Calculated properties

| Compound | Symmetry | Case | Method | Remark | Average volume per atom [Å³ per atom] | measured |
|---|---|---|---|---|---|---|
| In1 Ru2 Y3 | P4/mmm | uniaxially strained by -1% along [100] | PBEsol | - | 21.2 | - |
| Cs1 Fe1 Li1 S2 | Cmme | parallel spin configuration | PBEsol | - | 22.2 | - |
| ordered Mg$_{0.5}$Zn$_{0.5}$Rh$_{2}$Ga | I$\bar{4}$m2 | - | PBEsol | - | 13.5 | - |
| Li2RhGa | F-43m | +1.2% biaxial strain in the (001) plane | PBEsol | - | 13.3 | unstrained Li2RhGa (F-43m): volume = 13.72 Å³/atom (diffraction) |
| S1 Se5 Sn6 | P$\bar{6}$2m | - | MACE-MPA-0 (machine-learned potential) | - | 27.6 | - |
| InAl2C | P63/mmc | - | PBEsol | - | 14.7 | - |
| Ca8 H8 Se1 Te3 | C2/m | - | PET-OMat-S (machine-learned potential) | - | 18.5 | - |
| Sr2Mn4Si3Ge | Amm2 | at 2 GPa | r2SCAN | doubtful: the run may have ended in a false, metastable or unconverged electronic or spin state | 17.9 | - |
| Pd3 S8 Ta2 | P$\bar{3}$m1 | - | PET-OMat-S+D3(BJ) (machine-learned potential) | - | 23.0 | - |
| As1 H1 In1 Na1 | P6$_{3}$mc | - | r2SCAN | - | 21.2 | - |
| Co8 Fe1 | I4/mmm | - | r2SCAN | - | 10.9 | - |
| Hf3MoC4 | I4/mmm | - | r²SCAN+SOC | - | 11.8 | - |
| Ir3Rh5 | P4/mmm | - | PBEsol | - | 13.7 | - |
| Zr6PdSe2 | P-62m | - | PET-MAD-S 1.6 (machine-learned potential) | - | 20.1 | - |
| Ni1 Pd2 Ru1 Si4 | Pm | uniaxially strained by +1% along [010] | r2SCAN | - | 13.7 | - |
| ordered In$_{2}$SSe$_{1.5}$Te$_{0.5}$ | Pm | under an applied pressure of 1.5 GPa | rev-vdW-DF2 | - | 25.6 | - |
| ordered CoGa$_{0.75}$Al$_{0.25}$ | R$\bar{3}$m | - | HSEsol | - | 11.0 | - |
| Zn3Al4Ga | R-3m | - | r2SCAN | - | 15.6 | - |
| C1 Fe2 La1 Si2 Y1 | Cm | uniaxially strained by -2.4% along [010] | HSE06 | - | 16.1 | - |
| Bi1 Ge1 Na1 Te3 | P3m1 | uniaxially strained by +2% along [0001] | HSE06 | - | 31.2 | - |
| chalcopyrite cadmium silicon diphosphide | - | - | r2SCAN | - | 21.2 | - |
| Cu1 In1 Ni4 | P$\bar{6}$m2 | - | SevenNet-l3i5 (machine-learned potential) | - | 12.4 | - |
| Y4SnSiS2 | I-4m2 | - | MS-PBEl | - | 24.8 | - |
| discandium trisulfide (Sc$_{2}$S$_{3}$) | Fddd | - | MACE-MPA-0 (machine-learned potential) | - | 21.4 | - |